Simulation summary

Task: estimate the DFT-HSE06 result for Li3NbS2Se2 in Cmm2 ((100)-plane biaxial strain: -0.8%) (remark: doubtful).
Answer: effective mass of electrons 1.66 m₀

Q: What does DFT-r2SCAN give for the V-Co compound V5Co in Cmmm (remark: doubtful: it includes the strain energy of another functional's geometry)?
A: The formation energy from the elements is -0.07 eV per atom.

Task: estimate the DFT-r2SCAN result for zinc aluminum tin nitride (ZnAl2SnN4) in Pm.
Answer: crystal density 5.122 g/cc, mean nearest-neighbour (NN) spacing 1.919 Å, a-axis lattice constant 5.280 Å, unit-cell parameter b 3.237 Å, unit-cell parameter c 5.579 Å and β (conventional cell) 90.00 °

Q: What does DFT-r2SCAN give for calcium lanthanum gallium silicide (CaLaGaSi) in Amm2?
A: The formation energy from the elements is -0.70 eV per atom.

Task: estimate the r²SCAN+D3(BJ) result for In2GaTe2S in P4mm (P = 1 GPa).
Answer: R at 589 nm 32.66 %, refractive index at 589 nm 2.742, imaginary refractive index (589 nm) 1.512, refractive index at 193 nm 1.224 and imaginary refractive index (193 nm) 2.140

Q: What does PET-MAD-S 1.6 (machine-learned potential) give for ordered Mg0.2Zn0.8S0.6Se0.4 in I-4m2 (at the lattice parameters of CdZn4S3Se2)?
A: The bulk modulus K is 60 GPa.

Q: What does HSE06+D3 give for Sn2TiS4Se2 in P3m1?
A: The calculated Eg (direct) is 1.010 eV.

Q: What does rVV10 give for C4H5Cl3O3 in P-1 (P = 6 GPa)?
A: The effective mass of electrons is 2.01 m₀.

Task: estimate the DFT-HSE06 result for Pb4SnSe2Te3 in R-3m (+2.25% biaxial strain in the (0001) plane, other dimensions held).
Answer: calculated VBM–CBM gap 0.72 eV

Task: estimate the DFT (LDA) result for thallium nickel chloride (Tl2NiCl5) in I4mm.
Answer: V/N 24.5 Å3/atom

Q: What does MS-PBEl give for rubidium gold bromide (Rb2AuBr7) in I4/mmm (remark: doubtful: it includes the strain energy of another functional's geometry)?
A: The formation energy from the elements is -0.86 eV per atom.

Task: estimate the MACE-MPA-0 (machine-learned potential) result for the Mg-Zn-Al compound Mg6ZnAl in Cmmm (P4/mmm-ordered).
Answer: V/N 20.7 Å3/atom

Task: estimate the DFT (LDA) result for the Mo-Co-Pt compound MoCo4Pt in F-43m ((001)-plane biaxial strain: +2%) (remark: doubtful).
Answer: V/N 11.5 Å3/atom

Q: What does DFT (LDA) give for iron zinc silicide (Fe2ZnSi) in P4/mmm (+4.5% strain along [001], no Poisson relaxation)?
A: The density of electronic states g(E) within roughly 0.2 eV on either side of the Fermi level is 0.993 states/eV per atom, the Fermi-surface average of vF is 2.639 10⁵ m/s, the spin polarisation near the Fermi level is -60.14 %, the largest on-site spin moment is 0.713 μ_B, the magneto-crystalline anisotropy energy per atom (positive values indicate an easy axis) is 0.041 meV atom⁻¹ and the magnetocrystalline anisotropy energy density (positive for an easy axis) is 0.568 MJ/m³.

Q: What does rev-vdW-DF2 give for NaLiSn4Cl10 in I422?
A: The effective mass of electrons is 0.58 m₀.

Q: What does PET-OMat-S (machine-learned potential) give for Hf2Ir2Co2InZn in P-4m2?
A: The formation energy from the elements is -0.48 eV per atom.

Task: estimate the DFT-r2SCAN result for the Ti-Nb-In compound TiNb6In in Amm2 (P = 3 GPa).
Answer: V/N 17.9 Å3/atom

Task: estimate the MACE-MPA-0 (machine-learned potential) result for calcium scandium silver germanide (Ca2ScAg4Ge3) in P-4m2.
Answer: V/N 21.8 Å3/atom

Task: estimate the mBEEF result for the Fe-Ag-In compound FeAg12In3 in P4/mmm (remark: doubtful: it includes the strain energy of another functional's geometry).
Answer: formation energy from the elements 0.02 eV per atom

Task: estimate the MACE-MPA-0 (machine-learned potential) result for copper tin telluride (Cu2SnTe3) in Cmc2_1 ((001)-plane biaxial strain: -1%).
Answer: E_strain 1.418 meV atom⁻¹ and mean in-plane stress (negative in compression) -0.780 GPa

Task: estimate the Stillinger-Weber (force field) result for ordered Zn0.5Hg0.5Se in P-4m2 (remark: without LO-TO splitting).
Answer: highest-frequency Γ mode without LO–TO splitting 320 cm-1

Task: estimate the DFT-PBEsol result for 5H-BaCrO3 (remark: not the ground state).
Answer: lowest zone-centre optic mode frequency (negative when imaginary) 77.13 cm-1

Q: What does DFT-r2SCAN give for silver copper tin telluride (AgCuSnTe3) in P2_1/m (-0.8% [100] uniaxial strain)?
A: The density of electronic states g(E) within roughly 0.4 eV on either side of the Fermi level is 0.441 states/eV per atom, the E_strain is 0.396 meV atom⁻¹ and the longitudinal stress in uniaxial tension (+) or compression (−) is -0.530 GPa.

Q: What does DFT-PBEsol give for MgSiCo2 in Fm-3m?
A: The density of electronic states g(E) within roughly 0.2 eV on either side of the Fermi level is 0.544 states/eV per atom, the Fermi-surface average of vF is 2.801 10⁵ m/s, the Voigt–Reuss–Hill shear modulus is 97.27 GPa, the VRH-averaged elastic modulus E is 248.2 GPa, the single-crystal elastic constant C11 is 289.1 GPa and the single-crystal elastic constant C12 is 132.2 GPa.

Task: estimate the DFT (LDA) result for ordered GaP0.4As0.2Sb0.4 in I-4m2 (remark: doubtful: the gap is so narrow that the bands may be crossed or inverted).
Answer: calculated VBM–CBM gap 0.11 eV

Task: estimate the PBEsol+DMFT result for Ti3Se4 in C2/m (-0.75% uniaxial strain along [001]).
Answer: calculated VBM–CBM gap 0.00 eV
Experimentally, unstrained Ti3Se4 (C2/m) has a band gap of 0 eV (metallic, no gap).

Q: What does PET-OMat-S (machine-learned potential) give for the Fe-Co-Pd compound FeCoPd in Pnma?
A: The lowest zone-centre optic mode frequency (negative when imaginary) is 103.3 cm-1.

Q: What does TASK give for orthorhombic SiS2 in Ibam?
A: The median optical transition energy E_med is 9.117 eV.

Q: What does DFT-HSE06 give for the Au-In-Bi compound Au2InBi in Pmmm?
A: The V/N is 24.6 Å3/atom.

Q: What does DFT-HSE06 give for Ba2CuFeO3S in P4/nmm?
A: The largest on-site spin moment is 4.138 μ_B.

Q: What does r²SCAN+D3(BJ) give for C6H6In2F2O4 in P-1?
A: The V/N is 10.7 Å3/atom.

Task: estimate the DFT-HSE06 result for Zn2SSe in Cm (remark: doubtful: it includes the strain energy of another functional's geometry).
Answer: energy per atom referenced to the Cm-ordered phase with 44% unlike pairs 1.008 meV atom⁻¹